Computed values

VSiO₃, (001)-oriented film, thickness ≈ 10 Å, indices referred to the ordered cell, S substituted for the outermost O by r2SCAN -> ionization potential 4.07 eV
PdGa (P213) by PBEsol -> formation energy -0.70 eV per atom [experiment: formation enthalpy = -143.2 kJ/mol (powder, direct synthesis calorimetry)]
Ti3Co2 (P4/mmm), Ir substituting for Co (13-fold site), 1 in 16 by r2SCAN (remark: doubtful) -> net spin moment of the cell 12.38 μB
NiPtHf₂Si₂ (#160), (11-20)-oriented surface, t_film = 10.4 Å by HSE12s -> ionization potential 4.11 eV
Fe₃CrSb₄ (#164), (10-10)-oriented surface, t_film = 10.2 Å by HSE06 (remark: doubtful) -> work function 4.62 eV
ordered SnZr₀.₅Ti₀.₅S₂Se₂ (#2) by rev-vdW-DF2 -> volume 23.5 Å³ per atom
Al₉MoNbTa (#8) by HSE06 -> density of states within about 0.4 eV of the Fermi level 0.118 states/eV per atom, spin polarisation near the Fermi level 12.10 %, largest spin moment on one atom 0.561 μB
half-Heusler PtTbSb, (110)-oriented surface, t_film = 4.6 Å by PBEsol -> surface energy 1.18 J/m²
Sr2FeTaO6 (Fm-3m) by r2SCAN (remark: not the ground state) -> lattice constant a 7.955 Å
ordered Cd₀.₈Hg₀.₂Se₀.₂Te₀.₈ (#8), Ga replacing Cd (Ga(Cd)) (site 4 of 4), substituted fraction x = 1/12 by PBEsol (remark: doubtful) -> substitution energy 0.68 eV
TiMn₂S₄ (#12), (010)-oriented surface, t_film = 8.2 Å by PET-OMat-S (machine-learned potential) -> surface energy 0.54 J/m²
ordered In₀.₂Al₀.₈P (#82) by HSE06 -> calculated widest gap near the Fermi level 2.355 eV, calculated gap between filled and empty levels 2.355 eV
SnRh₆Mg₅ (#65), (010)-oriented surface, t_film = 19.7 Å by PBEsol (remark: doubtful) -> density of states within about 0.2 eV of the Fermi level 0.506 states/eV per atom
Ti₄O₅ (#87), Br replacing O (Br(O)) (4-fold site), substituted fraction x = 1/20 by r2SCAN -> density of states within about 0.4 eV of the Fermi level 0.394 states/eV per atom
MoTa₃ (#51), (100)-oriented surface, t_film = 6.9 Å by r2SCAN+SOC -> density of states within about 0.2 eV of the Fermi level 1.137 states/eV per atom
Ti5Pd (P4/mmm), (110) surface, 4.1 Å film by MS1 -> density of states within about 0.2 eV of the Fermi level 1.101 states/eV per atom